HSE predicts that anti-Ruddlesden–Popper Ca4Bi2O (+1.5% biaxial strain in the (100) plane) has a c of 16.80 Å, a ρ of 5.179 g/cc, a mean nearest-neighbour distance of 2.745 Å, a shortest bond length from Ca to its first coordination sphere of 2.355 Å, a longest Ca–neighbour distance in the first coordination sphere of 2.750 Å and a strain perpendicular to the (100) plane of -0.724 %. Measurements on unstrained Ca4Bi2O (I4/mmm) find c = 16.505 Å. r²SCAN gives Ti2Ag (I4/mmm) (+0.75% uniaxial strain along [100]) a c of 11.76 Å, a ρ of 6.581 g/cc, a mean nearest-neighbour distance of 2.829 Å, a shortest bond length from Ag to its first coordination sphere of 2.903 Å, a longest Ag–neighbour distance in the first coordination sphere of 2.964 Å and a mean strain normal to the load axis of -0.248 %. Measurements on unstrained Ti2Ag (MoSi2 type (C11b), I4/mmm) find a = 2.96, c = 11.85 Å (converted to the accepted unit cell). GGA-PBEsol predicts that Pu3Sn (P4mm) (+1.5% biaxial strain in the (100) plane) has a c of 4.641 Å, a ρ of 14.81 g/cc, a mean nearest-neighbour distance of 3.180 Å, a shortest bond length from Pu to its first coordination sphere of 3.157 Å, a longest Pu–neighbour distance in the first coordination sphere of 3.322 Å and a strain perpendicular to the (100) plane of -1.470 %. r²SCAN gives La3AuN3 (P4/mmm) (+0.75% uniaxial strain along [100]) a c of 9.096 Å, a ρ of 8.394 g/cc, a mean nearest-neighbour distance of 2.339 Å, a shortest bond length from N to its first coordination sphere of 2.091 Å, a longest N–neighbour distance in the first coordination sphere of 2.670 Å and a mean strain normal to the load axis of -0.196 %. r²SCAN gives Sc6NiPt3Cu6 (P-6) (at 6 GPa) (remark: doubtful) a c of 6.992 Å. r²SCAN predicts that CrMoRu6 (P-6m2) (+3% uniaxial strain along [11-20]) has a c of 4.230 Å, a ρ of 11.42 g/cc, a mean nearest-neighbour distance of 2.627 Å, a shortest bond length from Mo to its first coordination sphere of 2.640 Å, a longest Mo–neighbour distance in the first coordination sphere of 2.789 Å and a mean strain normal to the load axis of -0.790 %. GGA-PBEsol predicts that FePd2Co5 (I4/mmm) (at 1.5 GPa) (remark: doubtful) has a c of 14.01 Å. r²SCAN predicts that La2Ni2In (P4/mbm) (+3.6% biaxial strain in the (100) plane) has a c of 4.008 Å, a ρ of 7.298 g/cc, a mean nearest-neighbour distance of 2.766 Å, a shortest bond length from La to its first coordination sphere of 2.999 Å, a longest La–neighbour distance in the first coordination sphere of 3.072 Å and a strain perpendicular to the (100) plane of -3.892 %. As measured, unstrained La2Ni2In (tetragonal Mo2FeB2 type, P4/mbm) has a = 7.645, c = 3.891 Å (single crystal, powder XRD). HSE06+D3 gives SiSe2 (I4/mcm) a c of 5.898 Å, a ρ of 3.136 g/cc and a mean nearest-neighbour distance of 2.275 Å. When SiSe2 (Ibam) is measured, the density is 3.65 g/cm³. r²SCAN gives MgCuZn2Se4 (I-42m) (+2% uniaxial strain along [100]) a c of 11.48 Å, a ρ of 4.813 g/cc, a mean nearest-neighbour distance of 2.433 Å, a shortest bond length from Cu to its first coordination sphere of 2.399 Å, a longest Cu–neighbour distance in the first coordination sphere of 2.399 Å and a mean strain normal to the load axis of -0.865 %. r²SCAN predicts that Hf4Nb4Mo (I4/mmm) (+1.2% uniaxial strain along [100]) has a c of 3.338 Å, a ρ of 11.19 g/cc, a mean nearest-neighbour distance of 2.809 Å, a shortest bond length from Mo to its first coordination sphere of 2.820 Å, a longest Mo–neighbour distance in the first coordination sphere of 2.820 Å and a mean strain normal to the load axis of -0.367 %. r²SCAN gives Pd3Ni3Ag2AuSn6 (R3) (-2% biaxial strain in the (10-10) plane) a c of 16.16 Å, a ρ of 10.13 g/cc, a mean nearest-neighbour distance of 2.607 Å, a shortest bond length from Ag to its first coordination sphere of 2.672 Å, a longest Ag–neighbour distance in the first coordination sphere of 3.006 Å and a strain perpendicular to the (10-10) plane of 1.989 %. r²SCAN predicts that CoIn6 (P4/mmm) (-1% uniaxial strain along [100]) has a c of 8.141 Å, a ρ of 7.710 g/cc, a mean nearest-neighbour distance of 2.812 Å, a shortest bond length from In to its first coordination sphere of 2.672 Å, a longest In–neighbour distance in the first coordination sphere of 3.413 Å and a mean strain normal to the load axis of 0.291 %. r²SCAN predicts that NiCu4Al2 (R-3m) (+0.8% uniaxial strain along [11-20]) has a c of 42.15 Å, a ρ of 7.115 g/cc, a mean nearest-neighbour distance of 2.498 Å, a shortest bond length from Al to its first coordination sphere of 2.470 Å, a longest Al–neighbour distance in the first coordination sphere of 2.670 Å and a mean strain normal to the load axis of -0.291 %. r²SCAN gives CaPd2SiP (I4mm) (-0.5% uniaxial strain along [100]) a c of 9.931 Å, a ρ of 6.121 g/cc, a mean nearest-neighbour distance of 2.489 Å, a shortest bond length from Si to its first coordination sphere of 2.233 Å, a longest Si–neighbour distance in the first coordination sphere of 2.443 Å and a mean strain normal to the load axis of 0.136 %. r²SCAN predicts that TaC (P-62m) (-2% biaxial strain in the (10-10) plane) has a c of 2.941 Å, a ρ of 13.31 g/cc, a mean nearest-neighbour distance of 2.148 Å, a shortest bond length from C to its first coordination sphere of 2.129 Å, a longest C–neighbour distance in the first coordination sphere of 2.213 Å and a strain perpendicular to the (10-10) plane of 3.039 %. In experiments on unstrained TaC (Fm-3m), the density is 14.48 g/cm³ (theoretical density). r²SCAN predicts that La4Ag2PbGa (R-3m) (+3.6% uniaxial strain along [11-20]) has a c of 26.50 Å, a ρ of 7.497 g/cc, a mean nearest-neighbour distance of 3.236 Å, a shortest bond length from Ag to its first coordination sphere of 3.235 Å, a longest Ag–neighbour distance in the first coordination sphere of 3.928 Å and a mean strain normal to the load axis of -1.356 %. HSE gives MgBe2Zn2S5 (R3m) (-1% biaxial strain in the (10-10) plane) a c of 45.49 Å, a ρ of 3.092 g/cc, a mean nearest-neighbour distance of 2.207 Å, a shortest bond length from Be to its first coordination sphere of 2.071 Å, a longest Be–neighbour distance in the first coordination sphere of 2.240 Å and a strain perpendicular to the (10-10) plane of 0.913 %. r²SCAN predicts that MgLa2Cu3Al4 (P-4m2) (-2.4% biaxial strain in the (100) plane) has a c of 10.45 Å, a ρ of 5.174 g/cc, a mean nearest-neighbour distance of 2.630 Å, a shortest bond length from Al to its first coordination sphere of 2.400 Å, a longest Al–neighbour distance in the first coordination sphere of 2.685 Å and a strain perpendicular to the (100) plane of 1.854 %. r²SCAN gives BaSr2Ti3O9 (P4/mmm) (+1% biaxial strain in the (100) plane) a c of 11.94 Å, a ρ of 5.351 g/cc, a mean nearest-neighbour distance of 2.132 Å, a shortest bond length from Sr to its first coordination sphere of 2.752 Å, a longest Sr–neighbour distance in the first coordination sphere of 2.798 Å and a strain perpendicular to the (100) plane of -0.633 %. r²SCAN+D3(BJ) predicts that C4H3F2N (Pbca) (at 1 GPa) (remark: doubtful) has a c of 12.87 Å, a shortest bond length from F to its first coordination sphere of 1.341 Å, a longest F–neighbour distance in the first coordination sphere of 1.345 Å and a volume change of -5.925 %. In experiments on C4H3F2N (Pbca), a = 5.551, b = 11.017, c = 13.597 Å (120 K, diffraction, on the paper's own axes). HSE gives Y3ScO6 (R-3) (+2.25% biaxial strain in the (10-10) plane) a c of 11.20 Å, a ρ of 4.692 g/cc, a mean nearest-neighbour distance of 2.169 Å, a shortest bond length from O to its first coordination sphere of 2.118 Å, a longest O–neighbour distance in the first coordination sphere of 2.390 Å and a strain perpendicular to the (10-10) plane of -1.687 %. r²SCAN predicts that TcAgF6 (R-3) has a c of 14.96 Å, a ρ of 4.673 g/cc and a mean nearest-neighbour distance of 1.946 Å. HSE06+D3 gives C18H10F2N2 (P2_1/c) (remark: doubtful: two programs disagree under rVV10) a c of 7.841 Å. r²SCAN predicts that ZrSeS (P-4m2) (+0.5% uniaxial strain along [100]) has a c of 10.61 Å, a ρ of 4.420 g/cc, a mean nearest-neighbour distance of 2.601 Å, a shortest bond length from Zr to its first coordination sphere of 2.548 Å, a longest Zr–neighbour distance in the first coordination sphere of 2.726 Å and a mean strain normal to the load axis of -0.107 %. r²SCAN predicts that chalcopyrite AgGaS2 (I-42d) (+3.6% biaxial strain in the (100) plane) (remark: doubtful: two programs disagree under PBEsol) has a c of 10.78 Å and a shortest bond length from S to its first coordination sphere of 2.299 Å. Experimentally, unstrained AgGaS2 (I-42d) has a = 5.754, c = 10.295 Å (diffraction). HSE gives Rb4HfTe4 (I-42m) (remark: doubtful: two programs disagree under PBEsol) a c of 14.77 Å. r²SCAN predicts that Co2ZrSi2 (I4/mmm) (-1.5% biaxial strain in the (100) plane) has a c of 9.456 Å, a ρ of 6.761 g/cc, a mean nearest-neighbour distance of 2.336 Å, a shortest bond length from Co to its first coordination sphere of 2.202 Å, a longest Co–neighbour distance in the first coordination sphere of 2.223 Å and a strain perpendicular to the (100) plane of 1.130 %. rVV10 predicts that NpO2F2 (R-3m) (+3% uniaxial strain along [11-20]) has a c of 14.79 Å, a ρ of 6.552 g/cc, a mean nearest-neighbour distance of 2.028 Å, a shortest bond length from O to its first coordination sphere of 1.773 Å, a longest O–neighbour distance in the first coordination sphere of 1.773 Å and a mean strain normal to the load axis of -0.949 %. Experimentally, unstrained NpO2F2 (R-3m) has a density of 6.41 g/cm³ (calculated from X-ray cell, X-ray diffraction). Experimentally, unstrained NpO2F2 (UO2F2 type, R-3m) has a = 4.178, c = 15.8 Å. r²SCAN gives MoCuAl2 (P4/mmm) (-2.4% biaxial strain in the (100) plane) a c of 3.422 Å, a ρ of 6.512 g/cc, a mean nearest-neighbour distance of 2.589 Å, a shortest bond length from Mo to its first coordination sphere of 2.589 Å, a longest Mo–neighbour distance in the first coordination sphere of 2.822 Å and a strain perpendicular to the (100) plane of 2.733 %. r²SCAN+D3(BJ) gives Zr3S2SeTe3 (R3) (remark: doubtful: two programs disagree under rev-vdW-DF2) a c of 19.21 Å. HSE gives Ca2HfTiO6 (I4/m) (+2.4% uniaxial strain along [100]) a c of 7.919 Å, a ρ of 5.514 g/cc, a mean nearest-neighbour distance of 2.059 Å, a shortest bond length from Ti to its first coordination sphere of 1.927 Å, a longest Ti–neighbour distance in the first coordination sphere of 1.976 Å and a mean strain normal to the load axis of -0.578 %.